compound & space group & theory & result & experiment \\
\hline
VIr₂HfO₈ & C222 & PET-OMat-S (machine-learned potential) & frequency of the lowest Γ-point optical mode (negative values denote imaginary frequencies) -190.6 cm⁻¹ & - \\
CoRu₂MgC & P4/mmm & MS2 & electronic DOS in a window of about ±0.2 eV centered on the Fermi energy 0.556 states/eV per atom & - \\
rutile TiO₂ & - & AM05 & volume 10.4 Å³ per atom & volume = 10.38 Å³/atom (diffraction) \\
NiSi & C2/c & SevenNet-l3i5 (machine-learned potential) & volume 11.4 Å³ per atom & NiSi (Pnma): volume = 12.09 Å³/atom (diffraction) \\
SnIn₂PbO₆ & R3̄ & r²SCAN & bulk modulus B0 99 GPa & - \\
AuRb₂Cs₃SbAs & R3m & DD-RSH-CAM & calculated bandgap energy 1.57 eV & - \\
IrSnTe4 & P2/m & r2SCAN+D3(BJ) & density 8.373 g/cc; avg. NN distance rNN 2.712 Å; a-axis length 5.509 Å; unit cell dimension b 4.079 Å; unit-cell parameter c 7.252 Å; conventional-cell β 91.79 ° & - \\
Au3Cu7 & C2/m & r²SCAN & θD from the mean sound velocity 265.5 K & - \\